DFT results

According to SG4, orthorhombic InGa<sub>4</sub>P<sub>2</sub>As<sub>3</sub> [Imm2] has a m<sub>e</sub>* of 0.04 mₑ.

At the AM05 level, MnSn2TaO8 [Imm2] (remark: doubtful: it includes the strain energy of another functional's geometry) shows a formation enthalpy of -1.9 eV per atom.

According to DFT (LDA), MgSn2O3 [C2/m] (-1% biaxial strain in the (001) plane) (remark: doubtful) has a m<sub>e</sub>* of 0.66 mₑ.

At the DFT-PBEsol level, trigonal ordered In<sub>0.5</sub>Sc<sub>0.5</sub>N [P3m1] shows a formation enthalpy of -0.9 eV per atom.

At the DFT (r2SCAN) level, trigonal Co<sub>5</sub>Si [P-3m1] shows a density of states within about 0.2 eV of the Fermi energy of 0.913 states/eV per atom, a spin polarization around the Fermi energy of -66.11 % and a highest spin magnetic moment among all atomic sites of 1.998 Bohr magnetons.

At the r2SCAN+rVV10 level, trigonal As<sub>2</sub>WTe<sub>3</sub> [P-3m1] (remark: doubtful: two programs disagree under rev-vdW-DF2) shows a unit-cell parameter c of 23.12 Å.

According to PET-OMAD-S (machine-learned potential), InSb4Al2N7 [R3m] has a formation enthalpy of 0.1 eV per atom.

At the rSCAN level, tetragonal RaAgSH [P4/nmm] shows a formation enthalpy of -0.9 eV per atom.

At the r2SCAN+rVV10 level, pyrite-type NiF<sub>2</sub> (spins parallel) shows a volume of 10 A^3/atom. In the lab, NiF2 (P42/mnm) shows a volume of 11.11 Å³/atom (diffraction).

At the DFT (LDA) level, Mg3Y3PtCu2 [P-62m] (at 2 GPa) shows a density of states within about 0.2 eV of the Fermi energy of 0.965 states/eV per atom.

According to hybrid DFT (HSE06), rhombohedral AuScO<sub>2</sub> [R-3m] has a volume of 14 A^3/atom.

According to TASK, WVO4 [I41md] (-1.5% uniaxial strain along [100]) has a density of states within about 0.4 eV of the Fermi energy of 0.347 states/eV per atom.

According to DFT (r2SCAN), B13P2 [R-3m] has a density of 2.497 g/cm^3, an average nearest-neighbor distance of 1.764 Å, a length of lattice vector a of 6.072 Å, a unit-cell parameter c of 12.65 Å and an average of the 4 shortest interatomic distances from the P site of 1.863 Å. In experiments on it, the density is 2.75 g/cm³ (X-ray) and a = 5.984, c = 11.85 Å (B4C type, rhombohedral, hexagonal axes).

At the optB88-vdW+SOC level, tetragonal UPt<sub>2</sub>Si<sub>2</sub> [I4/mmm] shows a calculated band gap of 0.0 eV. In experiments on UPt2Si2 (P4/nmm), the band gap is 0 eV (a metal, no gap).

At the rev-vdW-DF2 level, monoclinic ordered Zr<sub>0.5</sub>Ti<sub>0.5</sub>Te<sub>2</sub> [P2/m] (+2.4% biaxial strain in the (100) plane, other dimensions held) shows an E(ε) − E(0) of 8.734 meV atom⁻¹ and a ⟨σ<sub>∥</sub>⟩ (tension positive) of 2.093 GPa.

At the r2SCAN+rVV10 level, tetragonal SrLaFe<sub>2</sub>O<sub>5</sub> [P4/mmm] shows a formation enthalpy of -2.5 eV per atom.

At the DFT-PBEsol level, orthorhombic Ag<sub>3</sub>Au<sub>5</sub>Al<sub>6</sub> [Amm2] (at 7.5 GPa) shows a volume of 15 A^3/atom.

According to DFT (r2SCAN), 4H-Ag [P6<sub>3</sub>/mmc] (+3% shear strain between [1-100] and [11-20]) has an average nearest-neighbor distance of 2.853 Å, a minimum first-shell coordination distance d<sub>min</sub> of Ag of 2.853 Å and a maximum distance from Ag to its first-shell neighbors of 2.928 Å.

At the DFT (r2SCAN) level, TiZnPb2 [P4/mmm] (remark: without LO-TO splitting) shows a maximum zone-center phonon frequency (no LO-TO splitting) of 164 cm^-1.

At the DFT (r2SCAN) level, monoclinic Sc<sub>5</sub>SiSeS<sub>3</sub> [Cm] (-3.6% biaxial strain in the (010) plane, other dimensions held) shows a density of states within about 0.2 eV of the Fermi energy of 0.384 states/eV per atom and a ⟨σ<sub>∥</sub>⟩ (tension positive) of -11.15 GPa.

According to DFT (LDA), orthorhombic CuSbSe [Pmn2<sub>1</sub>] has a calculated band gap of 0.0 eV.

At the HSE06+D3 level, C11H7N [P21] (at 3 GPa) shows a calculated lowest direct band-gap energy E<sub>dir</sub> of 3.334 eV.

According to N12, tetragonal Cs<sub>2</sub>MnF<sub>4</sub> [I4/mmm] has a volume of 19 A^3/atom.

According to DFT (LDA), rhombohedral BSe [R-3m] has a formation enthalpy of -0.2 eV per atom.

At the DFT (r2SCAN) level, cubic Pt<sub>3</sub>Cd<sub>7</sub> [Im-3m] shows a density of states within about 0.4 eV of the Fermi energy of 0.368 states/eV per atom.

According to DFT (r2SCAN), In2Ga3P4As [Cm] (at 4 GPa) (remark: doubtful) has a m<sub>e</sub>* of 0.21 mₑ.

At the HSE12 level, trigonal SrMgPt<sub>2</sub>Si<sub>2</sub> [P-3m1] shows a calculated band gap of 0.0 eV.

At the DFT-PBEsol level, cubic Pd<sub>6</sub>Cu<sub>2</sub>B [Fm-3m] (on the lattice of Pd6Ag2B) shows a density of states within about 0.2 eV of the Fermi energy of 0.637 states/eV per atom.

According to r2SCAN+rVV10, rhombohedral La<sub>2</sub>NiVO<sub>6</sub> [R-3] (at 1.5 GPa) has a magnetization M of 0.1 μB per atom.

At the r2SCAN+D3(BJ) level, hexagonal He [P6<sub>3</sub>/mmc] (at 1.5 GPa) shows a C<sub>33</sub> of 13.59 GPa, a C<sub>44</sub> of 2.99 GPa and a Voigt-Reuss-Hill Poisson ratio ν<sub>VRH</sub> of 0.278.

At the HSEsol level, Tl2MnSnTe4 [I-42m] shows a calculated band gap of 1.0 eV.

At the DFT (r2SCAN) level, Mo2PdNiSi2 [F-43m] shows a density of 7.333 g/cm^3, an average nearest-neighbor distance of 2.393 Å, a length of lattice vector a of 11.44 Å and an average of the 8 shortest interatomic distances from the Pd site of 2.553 Å.